First-principles data

crystal & space group & case & method & remark & theoretical band-gap energy [eV] & experimental value \\
\hline
orthorhombic lanthanum gallate & Pnma & under +1.5% shear between [001] and [010] & r2SCAN & - & 4.4 & unstrained LaGaO3 (orthorhombic perovskite, Pnma): band gap 4.4 eV \\
LaZnPO & R-3m & on the lattice of YZnPO & PBEsol & - & 1.3 & unstrained LaZnPO (phase not stated): optical gap 1.7 eV (direct allowed; weak absorption tail below 3 eV, assigned with bulk data and calculations, optical absorption) \\
Rb$_2$LiIrBr$_6$ & P-3m1 & (11-20) biaxial strain, ε = -1.2% & rev-vdW-DF2 & - & 1.4 & - \\
Sc$_2$SeSCl$_2$ & Pmm2 & - & r2SCAN+rVV10 & - & 1.8 & - \\
BaPtAs$_2$ & Cmcm & - & PBEsol & - & 0.0 & - \\
Y$_4$Al$_3$GaO$_{12}$ & P-1 & - & B3LYP & - & 7.4 & - \\
VZn$_3$ & Fm-3m & - & HISS & - & 0.0 & - \\
Zn$_2$SnGeN$_4$ & Pc & - & PBEsol & - & 0.9 & - \\
NaLi$_2$Sb & Fm-3m & - & HSE12 & - & 1.4 & - \\
MgSe & R3m & +2% uniaxial strain along [1-100] & HSE06 & - & 3.6 & unstrained MgSe (zinc blende, F-43m): band gap 4.05 eV (300 K) \\
BaPdO$_3$ & P6$_3$mc & - & GW (G0W0@r2SCAN) & - & 3.3 & - \\
R-niobium(V) oxide & C2/m & uniaxial strain ∥ [010]: -1% & DD-r2SCANH & - & 4.5 & unstrained Nb2O5 (orthorhombic, Pbam): band gap 3.5 eV \\
Mg$_2$SiSe$_4$ & I-42m & - & DD-r2SCANH & - & 4.6 & - \\
Re$_2$FeSn$_3$ & Cmmm & - & HSE06 & - & 0.0 & - \\
Ba2AuCuAl6 & R-3m & - & HSE06 & - & 0.0 & - \\
AlBP2 & R3m & +2% uniaxial strain along [0001] & WC & - & 0.4 & - \\
Zr$_4$GeSi & I422 & - & LDA (VWN) & - & 0.0 & - \\
Ba$_6$Sr$_2$MgCa$_3$ & Imm2 & uniaxial strain ∥ [100]: +1.5% & HSE06 & - & 0.0 & - \\
In$_4$Al$_2$PSb$_5$ & P3m1 & - & PBE0 & doubtful: the run may have ended in a false, metastable or unconverged electronic or spin state & 0.3 & - \\
PdAuNiSn$_2$ & P3m1 & - & sX-LDA & - & 0.0 & - \\
Pt$_3$Si & Pm-3m & - & r2SCAN & - & 0.0 & - \\
CaSrNF & R3m & - & GLLB-SC & - & 4.2 & - \\
tin monoxide (SnO) & Pca2$_1$ & - & BEEF-vdW & - & 1.9 & SnO (P4/nmm): band gap 0.7 eV \\
CaGe$_4$O$_9$ & C2 & - & PBE0-1/3 & - & 6.8 & - \\
LiBSe$_2$ & I-42d & - & HSE06 & - & 2.8 & - \\
NaCu$_3$Se$_2$ & P-3m1 & - & HSE06 & - & 2.0 & - \\
FrRb$_3$I$_4$ & Cmmm & - & DD-RSH-CAM & - & 6.4 & - \\
Zn$_2$PBr & I-42d & uniaxial strain ∥ [001]: -1.5% & PBEsol+U & - & 1.8 & - \\
rock-salt scandium monosulfide & Fm-3m & uniaxial strain ∥ [110]: +2.4% & HSEsol & - & 0.0 & unstrained ScS (Fm-3m): band gap 0 eV (a metal, no gap) \\
TaRh2Al3 & P4/mmm & - & HSE06 & - & 0.0 & - \\
CaLaNi$_2$Si$_4$ & Amm2 & under biaxial strain of +3% in the (100) plane, other dimensions fixed & HSE06 & - & 0.0 & - \\
CuInGa$_4$S$_8$ & P-42m & - & Hartree-Fock & - & 8.8 & - \\